Simulation summary

The (010) surface of NaO3 (Imm2) (16.2 Å film) was studied in HSE03, where its density of electronic states g(E) within roughly 0.2 eV on either side of the Fermi level equals 0.257 states/eV per atom.

Within HSE06, a neutral Xe interstitial in Sr2IrCu3Ga4 (P-4m2) (30-atom cell, from the pure elements) (remark: doubtful: it includes the strain energy of another functional's geometry) is found to have an energy of formation of 5.76 eV.

Within r2SCAN, the osmium silicide OsSi$_{2}$ (Cmce, #64) is found to have a lattice parameter along the a axis of 10.17 angstrom, a unit-cell parameter b of 8.107 angstrom, a c lattice constant of 8.222 angstrom, a volumetric mass density of 9.656 g/cm^3, an average nearest-neighbor distance of 2.457 angstrom and a shortest interatomic distance of 2.453 angstrom. Experiment gives it a = 10.15, b = 8.117, c = 8.223 Å (on the paper's own axes) and a density of 9.66 g/cm³ (orthorhombic).

Within PBEsol, Ta substituting for Hf in Be17Hf2 (R-3m) (1 in 4) is found to have a ΔE$_{sub}$ of 0.49 eV.

the (110) intermetallic MgSc$_{2}$In surface (Pmmm, #47) (film thickness 7.7 Å) was studied in r2SCAN, where its work function Φ equals 3.98 eV.

The (100) surface of Rb2AgNbSe4 (Fddd) (6.0 Å film) was studied in PBEsol, where its E$_{surf}$ equals 0.87 J m-2.

Within PBEsol, the ruthenium niobium oxide RuNbO$_{4}$ (P$\bar{4}$2$_{1}$m, #113) is found to have a bulk modulus K of 272 GPa.

Within vdW-DF2, ordered CrGaSe$_{0.5}$S$_{2.5}$ (Cm, #8) is found to have a formation enthalpy of -0.77 eV/atom.

Within r2SCAN, a V$_{\mathrm{Ta}}^{0}$ center in intermetallic TaWCr$_{4}$ (F$\bar{4}$3m, #216) (24-atom host supercell, chemical potentials taken from the elemental phases) is found to have an energy of formation of 4.00 eV.

Y4PdNi (C2/c) was studied in AM05, where its density of electronic states g(E) within roughly 0.4 eV on either side of the Fermi level equals 1.228 states/eV per atom.

The (11$\bar{2}$0) surface of rubidium lithium rhodium bromide Rb$_{2}$LiRhBr$_{6}$ (P$\bar{3}$m1, #164) (film thickness 10.9 Å) was studied in HSE06, where its calculated energy band gap equals 2.78 eV.

A S$_{\mathrm{Bi}}^{0}$ center (3-fold site) in a sheet of ordered BiSbS$_{1.5}$Se$_{1.5}$ (supercell of 30 atoms) was studied in PBEsol (remark: doubtful: it relaxed to a cell whose proportions differ from the given one's by over 8%), where its E$_{vac}$ − E$_{CBM}$ equals 5.30 eV.